Computed values

1. C$_6$H$_4$O$_2$NCl (chloronitrobenzene) in P$\bar{1}$: DFT-HSE06 calculated smallest direct band-gap energy E$_g$,dir 4.22 eV, calculated band gap with SOC 4.08 eV
2. PbEu$_2$S$_3$ in P$\bar{3}$m1: DFT-HSE06 calculated smallest direct band-gap energy E$_g$,dir 1.47 eV
3. Fr$_2$NbAtBr$_5$ in I4mm: DFT-HSE06 calculated smallest direct band-gap energy E$_g$,dir 1.16 eV
4. Ga$_2$GeBr$_8$ in C2/m: r2SCAN+rVV10 calculated smallest direct band-gap energy E$_g$,dir 3.21 eV
5. LaCeSe$_2$S in Cmcm: DFT-HSE06 calculated smallest direct band-gap energy E$_g$,dir 1.65 eV
6. Rb$_4$AgBr$_5$ in I4: DFT-HSE06 calculated smallest direct band-gap energy E$_g$,dir 4.21 eV, calculated band gap with SOC 4.18 eV
7. MgTa2O6 in P321: GW (G₀W₀@r2SCAN) calculated smallest direct band-gap energy E$_g$,dir 5.60 eV, renormalisation factor Z at the valence-band maximum 0.76, QP renormalization factor Z$_{CBM}$ 0.81, calculated band gap with SOC 5.49 eV, calculated spin-orbit-corrected direct band-gap energy 5.58 eV; vs expt.: MgTa2O6 (P42/mnm): optical gap = 4.28 eV (at an unstated temperature, from the absorption edge in transmission, on a single crystal), band gap = 4.28 eV (absorption edge in optical transmission)
8. In$_2$HfBr$_5$Cl in I4mm: DFT-HSE06 calculated smallest direct band-gap energy E$_g$,dir 3.75 eV, calculated band gap with SOC 3.52 eV, calculated spin-orbit-corrected direct band-gap energy 3.70 eV
9. Rb$_3$Ba$_2$NpO$_6$ in C2/m: r2SCAN+U calculated smallest direct band-gap energy E$_g$,dir 1.76 eV, calculated band gap with SOC 1.54 eV
10. Ba$_6$Sc$_2$Al$_4$O$_{15}$ in P2/c: DFT-r2SCAN calculated smallest direct band-gap energy E$_g$,dir 4.37 eV
11. C$_{19}$H$_{14}$N$_2$O$_4$ in P$\bar{1}$: DFT-HSE06 calculated smallest direct band-gap energy E$_g$,dir 2.23 eV, calculated band gap with SOC 2.16 eV
12. CaYCuTe3 in P21/m: DFT-HSE06 calculated smallest direct band-gap energy E$_g$,dir 1.08 eV, calculated band gap with SOC 0.90 eV, calculated spin-orbit-corrected direct band-gap energy 0.91 eV